First-principles data

Task: estimate the hybrid DFT (HSE06) result for GdTiSbO6 in P312.
Answer: computed least direct gap 4.75 eV and computed band gap with spin-orbit coupling 4.62 eV

Q: What does DFT (r2SCAN) give for Sc5TiP6 in C2/m?
A: The interband ε2 (3 eV) is 13 and the interband ε2 (5 eV) is 9.5.

Q: What does DFT (r2SCAN) give for La3NiRh2InSn2 in Amm2 (remark: metallic, and in good metals electrons carry most of the heat)?
A: The bulk over shear modulus is 2.57, the longitudinal sound speed is 4.07 km/s, the transverse sound speed is 2.06 km/s, the mean sound speed is 2.31 km/s, the Debye temperature is 243 K and the minimum lattice thermal conductivity is 0.57 W/(m K).

Task: estimate the r2SCAN+rVV10 result for BiAs (bismuth arsenide) in Fm-3m.
Answer: energy of formation 0.01 eV/atom

Task: estimate the r2SCAN with spin–orbit coupling result for SrPbSe2 in P4/mmm.
Answer: r2SCAN gap with the coupling 0.37 eV

Q: What does r2SCAN+rVV10 shifted to the HSE06 gap give for C22H22N4NiO4 in P-1?
A: The refractive index at 589 nm (at 22° from c) is 1.64, the refractive index at 589 nm (at 30° from b) is 1.82 and the refractive index at 589 nm (at 34° from a) is 1.83.

Task: estimate the DFT (r2SCAN) result for Rb2Lu2(Te4O10)(TeO3)2 in P-1.
Answer: electrons per atom (filled shells, Rb 4p) 6.0, band centre from the valence band top (filled shells, Rb 4p) -8.74 eV, electrons per atom (filled shells, Lu 5d) 1.2, band centre from the valence band top (filled shells, Lu 5d) -3.06 eV, electrons per atom (filled shells, Lu 4f) 14 and band centre from the valence band top (filled shells, Lu 4f) -1.67 eV

Task: estimate the DFT (r2SCAN) result for Co3Ni3Pt in P6_3/m.
Answer: states at the Fermi level per eV per atom of its element (Co 3d) 0.77, states at the Fermi level per eV per atom of its element (Ni 3d) 0.98 and states at the Fermi level per eV per atom of its element (Pt 5d) 0.27

Task: estimate the r2SCAN+rVV10 result for C6H18N4O4 in P2_1/c.
Answer: electrons per atom (filled shells, N 2p) 4.2 and band centre from the valence band top (filled shells, N 2p) -4.48 eV

Q: What does DFT (r2SCAN) give for PmSmO2Cl2 in P4mm?
A: The volume is 18.0 Å³/atom.

Task: estimate the DFT (r2SCAN) result for EuPS3 in P2_1/c.
Answer: volume 23.4 Å³/atom
In experiments on it, the volume is 23.32 Å³/atom (diffraction).

Q: What does DFT (r2SCAN) give for V5As in Cmmm?
A: The mean Bader basin volume (V) is 12.3 Å³ and the mean Bader basin volume (As) is 18.4 Å³.